crystal & space group & system & method & remark & result & expt. \\
\hline
Hf$_{3}$N$_{6}$NbTi$_{2}$ & C2/m & - & LDA & doubtful: it includes the strain energy of another functional's geometry & formation energy -2.0 eV/atom & - \\
Ga$_{2}$In$_{3}$La$_{3}$Tl & P$\bar{6}$ & - & PET-OMAD-S (machine-learned potential) & - & volume 26 Å³/atom & - \\
1T-vanadium ditelluride & - & - & LDA & - & net magnetic moment 0.0 μB/atom & - \\
AlGaO$_{6}$W & P$\bar{4}$2$_{1}$m & - & PBE & - & lattice constant a 4.588 Å; lattice constant c 8.852 Å; density 6.712 g/cm³; mean distance to the nearest neighbour 1.919 Å; shortest distance from Ga to its first shell of neighbours 1.980 Å; longest distance from Ga to its first shell of neighbours 2.034 Å & - \\
O$_{8}$Ti$_{3}$V & P$\bar{4}$m2 & +1.5% [001] uniaxial strain & PBE & doubtful: the average over energy may be far from the value at the Fermi level itself, and can even change the other way & density of states within about 0.4 eV of the Fermi level 0.242 states/eV per atom; spin polarisation near the Fermi level 88.98 % & - \\
Fe7Ni & Cmmm & - & optB88-vdW & - & net magnetic moment 2.1 μB/atom & - \\
Cs2InScH6 & Fm-3m & - & r2SCAN & - & computed band gap 1.4 eV & - \\
MoSiC2 & P-4m2 & - & PBE & - & elastic Debye temperature 528.3 K & - \\
molybdenum(VI) oxide-II & P2$_{1}$/m & +1% [010] uniaxial strain & GW (G0W0 from PBEsol) & - & computed smallest direct gap 3.953 eV & MoO3 (orthorhombic alpha-MoO3, Pnma): smallest direct gap = 3.2 eV (nanostructure, diffuse reflectance spectroscopy) \\
matlockite-type ClFSr & - & (001)-plane biaxial strain: +2.4% & PBEsol & - & lowest optical phonon at the zone centre (negative if imaginary) 103.9 cm⁻¹; mean electronic relative permittivity 2.963; long-wavelength refractive index (mean over directions) 1.721; birefringence (extraordinary less ordinary index) -0.013 & unstrained ClFSr (tetragonal, P4/nmm): refractive index = 1.651 (at 589 nm, in the basal plane); unstrained ClFSr (P4/nmm): electronic permittivity = 2.645 (along c) \\
Ba$_{3}$O$_{9}$TaTi$_{2}$ & P4/mmm & under an applied pressure of 6 GPa & r2SCAN & - & density of states within about 0.4 eV of the Fermi level 0.185 states/eV per atom & - \\
B20 CoSi & P213 & +0.5% biaxial strain in the (001) plane & GFN1-xTB (tight binding) & - & lowest optical phonon at the zone centre (negative if imaginary) 163.5 cm⁻¹ & - \\
I$_{2}$InTl & P4/mmm & - & r2SCAN+rVV10 & doubtful & hole mass (harmonic mean over directions) 0.275 m_e & - \\
Co$_{16}$Si$_{7}$Zr$_{6}$ & Fm$\bar{3}$m & - & PBE & - & formation energy -0.7 eV/atom & - \\
CuWO3 & Pm-3m & - & PBE+U & - & volume 12 Å³/atom & - \\
HfPtS$_{4}$ & P2/m & - & TPSS & - & mean electron effective mass 0.43 m_e & - \\
Ge$_{4}$PbS$_{5}$ & I4/mmm & - & PBEsol & - & volume 21 Å³/atom & - \\
CuMnSb & I$\bar{4}$m2 & +1% [110] uniaxial strain & PET-OMat-S (machine-learned potential) & - & volume 19 Å³/atom & - \\
ZrTiSe4 & Pmmn & - & r2SCAN & - & hole mass (harmonic mean over directions) 0.253 m_e & - \\
ordered In$_{0.5}$Ga$_{0.5}$Sb & Cm & ordered Cm structure with 56% unlike-atom pairs & PET-OMat-S (machine-learned potential) & - & volume 33 Å³/atom & - \\
MgMnTe2 & P-4m2 & - & PBE & not the ground state & largest spin moment on one atom 4.156 μB & - \\
CdS (cadmium sulphide) & P6$_{3}$mc & at the lattice parameters of CdSe & r2SCAN0 & - & computed band gap 2.7 eV & unstrained CdS (greenockite, P63mc): band gap = 2.4 eV \\
CSi7 & Cm & - & r2SCAN & - & volume 17 Å³/atom & - \\
Br$_{2}$H$_{4}$MnO$_{2}$ & C2/m & +3% [010] uniaxial strain, lateral dimensions fixed & PBEsol & not the ground state & net magnetic moment 0.6 μB/atom & - \\